According to r2SCAN, a sheet of WS2 (+1% uniaxial strain along a shortest lattice vector, other dimensions held) has a valence band maximum below the vacuum level of 5.9 eV.
According to PBE, HgTiNSb (space group P3m1) has a mean atomic volume of 24 Å3/atom.
At the r2SCAN level, Hf3SnO8 (space group C2/m) shows a calculated energy gap of 3.4 eV.
At the GFN1-xTB (tight binding) level, GeSi2N4 (space group P21/m) (-1.6% biaxial strain in the (001) plane) shows a mean atomic volume of 12 Å3/atom.
Experimentally, Pt3Mn (Pm-3m) has an ordered moment of 3.6 μB (for Mn, 77 K, neutron diffraction with magnetization). At the MS2 level, L12 Pt3Mn (space group Pm-3m) shows a DOS within ~0.2 eV of E_F of 0.720 states/eV per atom, a spin polarization near the Fermi level of 21.12 % and a maximum atom-resolved spin moment of 3.811 μB.
According to PBE, Pt3NiGe2Si2 (space group Pm) (ε_biax = -1.2% in the (001) plane) has a mean atomic volume of 15 Å3/atom.
At the PBE+D3(BJ) level, Sn4SSe7 (space group P3m1) shows a D_calc of 6.118 g/cm3, a mean nearest-neighbour (NN) spacing of 2.791 angstrom, a lattice parameter a of 3.810 angstrom, a lattice parameter c of 22.88 angstrom and an average Sn-site bond length (6 nearest neighbors) of 2.800 angstrom.
At the PBE level, GaInBN3 (space group P3m1) shows an E_form of 0.0 eV/atom.
According to GLLB-SC, Al2B3N3P2 (space group Cm) (5 GPa) (remark: doubtful) has a CBM effective mass of 0.50 m_e.
At the PBE level, PbAs2Sb2O9 (space group I4/mmm) shows a calculated energy gap of 0.0 eV.
According to PBEsol, a nanosheet of HgZnBr4 has a valence band maximum below the vacuum level of 6.8 eV.
According to r2SCAN, Sn6PbSi3 (space group Cm) (-1.5% uniaxial strain along [100]) has a DOS within ~0.2 eV of E_F of 0.019 states/eV per atom, an elastic strain energy of 2.017 meV per atom and a longitudinal stress in uniaxial tension (+) or compression (−) of -1.392 GPa.